Li2MnV(PO4)2 [P21/m] / HSE06 / theoretical band gap 3.8 eV
NbSn2 intermetallic [P6_222, hexagonal] / r²SCAN / net moment 0.0 μB/atom
zirconium palladium antimonide ZrPdSb [Pnma, orthorhombic] / r²SCAN / shear modulus 35 GPa / Young's modulus 97 GPa
rubinite (Ca3Ti2Si3O12) / HSE06 / theoretical least direct gap 3.12 eV
yttrium platinum telluride Y4PtTe [Pnma, orthorhombic] / r²SCAN / density 6.98 g/cm³ / energy above competing phases 43 meV/atom / cohesive energy 5.08 eV/atom / states at Fermi level 0.80 per eV per atom
Y3Cu2In3 intermetallic [P-62m, hexagonal] / r2SCAN+rVV10 / mean ε2 of the transitions between bands from 800 to 2500 nm 26.9 / mean absorption of a small sphere in water from 700 to 1350 nm 4.8 μm² per μm³ / mean absorption of a small sphere in water from 400 to 700 nm 19.5 μm² per μm³
Ba [Im-3m] / r2SCAN+rVV10 / bulk modulus 9 GPa; vs measured: bulk modulus 10.5 GPa (isothermal)
Mg2WPt9 intermetallic [P4/mmm, tetragonal] / r²SCAN / volume 15 Å³/atom
Zr3NbC4 [R-3m], (01-18) surface / r²SCAN / surface energy 1.6 J/m2
monoclinic Li2ZrO3 [C2/c] / PBE0 / electronic permittivity 3.67 / lowest optical vibration at Γ 73 cm⁻¹ / highest vibration at Γ, with the longitudinal shift 821 cm⁻¹
rubidium zinc phosphide RbZn4P3 [P4/mmm, tetragonal] / TASK / theoretical excess of the least direct gap over the band gap in TASK 0.00 eV
lithium tin fluoride LiSnF3 [P2_1/c, monoclinic] / the Bethe-Salpeter equation for an X-ray absorption spectrum (on r2SCAN's bands) (remark: at one of F's 3 sites) / cross-section at the first peak of the F K edge by the Bethe-Salpeter equation 0.94 Mb
bismuth copper sulfide Bi5CuS8 [C2, monoclinic] / r2SCAN+rVV10 / net moment 0.0 μB/atom
ZrSnO3 [R3m], temperature: 300 / r²SCAN / lattice thermal conductivity along c at 300 K by the Boltzmann equation in r2SCAN 5.28 W/(m K)
Sc3Ni2 intermetallic [P4/mbm, tetragonal], start: r²SCAN / G₀W₀@r2SCAN / lifetime of electrons at 2 eV by G0W0 2.68 fs / inelastic mean free path of electrons at 2 eV by G0W0 0.7 nm / lifetime of holes at 2 eV by G0W0 6.5 fs / inelastic mean free path of holes at 2 eV by G0W0 0.6 nm / inelastic mean free path of electrons at 5 eV by G0W0 0.2 nm
ordered Mg0.5Hg0.5Te [I-42d, tetragonal], temperature: 300 / r²SCAN / lattice thermal conductivity in its best direction at 300 K by the Boltzmann equation in r2SCAN 0.80 W/(m K) / mean lattice thermal conductivity with one isotope of each element at 300 K by the Boltzmann equation in r2SCAN 0.80 W/(m K) / share of the heat-carrying phonons' scattering that is by four-phonon collisions at 300 K by the Boltzmann equation in r2SCAN 31.4 % / free path beyond which half of the heat is carried at 300 K by the Boltzmann equation in r2SCAN 48.3 nm / lattice thermal conductivity along a at 300 K by the Boltzmann equation in r2SCAN 0.79 W/(m K) / lattice thermal conductivity along b at 300 K by the Boltzmann equation in r2SCAN 0.79 W/(m K)
SrAuGa intermetallic [P2_13, cubic] / r²SCAN / density 7.50 g/cm³ / energy above competing phases 25 meV/atom / cohesive energy 3.39 eV/atom / states at Fermi level 0.23 per eV per atom
magnesium zinc oxide MgZn2O3 [Cmc2_1, orthorhombic] / HSE06 / theoretical band gap 3.4 eV; vs measured: MgZn2O3 (alloy, P63mc): band gap 3.99 eV (film, optical transmission)
rubidium sodium manganese fluoride Rb2NaMnF6 [I4/mmm, tetragonal] / r2SCAN+U (remark: the magnetic order is undecided) / net moment 0.4 μB/atom
lanthanum bismuth telluride La3BiTe2 [Cmmm, orthorhombic] / r²SCAN / width of the hyperbolic range of photon energy 0.00 eV / chroma C* 3 / lightness L* 58 / redness a* 1 / yellowness b* -2 / least plasma energy over polarisations 3.54 eV
barium strontium iron oxide BaSrFe4O8 [P-31m, trigonal], gap: HSE06, wavelength: 589, thickness: 200 / r2SCAN+U with independent particles and HSE06's gap, at long wavelengths / long-wave refractive index by independent particles 1.95 / long-wave birefringence by independent particles 0.025
La2HgS4 [I-42d] / r²SCAN / density 5.04 g/cm³ / energy above competing phases 83 meV/atom / cohesive energy 4.66 eV/atom
ordered Hf0.5Zr0.5N [P4/mmm, tetragonal] / the bands' velocities (r2SCAN, with PBEsol's spin-orbit correction) / plasma energy in r2SCAN, with any correction for spin-orbit coupling 8.94 eV
LaY5Cu4 intermetallic [P4/m, tetragonal], (130) surface / r²SCAN / work function 3.1 eV